compound, space group, experiment, method, remark, calculated bandgap [eV]
NaPbP, P63mc, -, HSE, -, 0.66
tetragonal SnSr₂GeO₆, I4/m, -, HSE, -, 3.06
monoclinic Mo₂SnO₈, C2/m, -, HSE, -, 3.89
trigonal Ho₂NaTe₃, P3m1, -, r²SCAN, 4f levels left out, 0.00
mixed-valence perovskite AuCsCl₃, -, -, HSE, -, 0.98
tetragonal GaIn₂Li₃Te₆, I4̄2d, -, HSE, -, 2.36
LaMgAsO, P4/nmm, -, HSE, -, 1.96
CuIn4N4, P-6m2, -, r²SCAN, -, 0.00
tetragonal SnGaCsTe₄, P4/n, -, r2SCAN+rVV10, -, 0.95
BaBe2As2, I4/mmm, -, HSE, -, 0.66
monoclinic Ni₄SiB, Pm, -, r²SCAN, -, 0.00
InGaS2, P63mc, -, r2SCAN+rVV10, -, 1.44
rhombohedral YGdO₃, R3̄, -, r²SCAN, -, 4.70
CuTe2, Pnma, "CuTe2 (Pa-3): band gap = 0 eV (a metal, no gap)", GGA-PBEsol, -, 0.00
monoclinic AlLiGe₅, C2, -, HSE, -, 0.89
CdTa2O6, Pnma, -, HSE, -, 5.09
rhombohedral GaBi₂AsTe₆, R3, -, HSE, -, 0.89
cubic NbBi₂NaO₆, Pa3̄, -, r2SCAN+U, -, 3.54
In3S4, P-3m1, -, r²SCAN, -, 0.00
trigonal Nb₄C₃S₂, P3̄m1, -, vdW-DF3-opt2, -, 0.00
rhombohedral PoTe₃O₁₂, R3̄, -, HSE, -, 2.09
cubic Bi₄Cu₃La₃, I4̄3d, -, r²SCAN, -, 0.45
orthorhombic dipotassium pentaselenide, P2₁2₁2₁, -, HSE, -, 1.59
orthorhombic Al₃₁Ir₃Os₅Fe₈, Pmm2, -, HSE, -, 0.79